First-principles data

- Aurivillius-phase W2Bi2O9 in Pbcn, no. 60: DFT-r2SCAN volume 13.6 Å³ per atom [observed: volume = 13.41 Å³/atom (298 K, diffraction)]